DFT results

| Formula | Space group | System | Method | Remark | Result | experimental value |
|---|---|---|---|---|---|---|
| triclinic Sc2Nb2AuAg | P1 | P1 ordered phase | PBEsol | - | density of states within about 0.4 eV of the Fermi energy 0.801 states/eV per atom | - |
| orthorhombic Ge2SSe | Pmn21 | [100] axis strained by -1.5%, remaining dimensions unchanged | r2SCAN | - | theoretical Eg^dir 1.143 eV | unstrained Ge2SSe (alloy, Pnma): smallest direct gap 1.38 eV (polarised absorption and photoreflectance) |
| cubic MgV2O6 | Fm-3m | - | PBEsol | doubtful: it includes the strain energy of another functional's geometry | formation enthalpy -2.18 eV atom⁻¹ | MgV2O6 (C2/m): formation enthalpy -2208.3 kJ/mol, or -2.5431 eV/atom (298 K) |
| tetragonal PbSiGe2 | P-4m2 | P-4m2 ordered phase | PBEsol | - | lattice parameter a 4.146 Å; cell parameter along the c axis 6.025 Å; ρ 6.103 g/cc; average nearest-neighbor distance ⟨dNN⟩ 2.509 Å | - |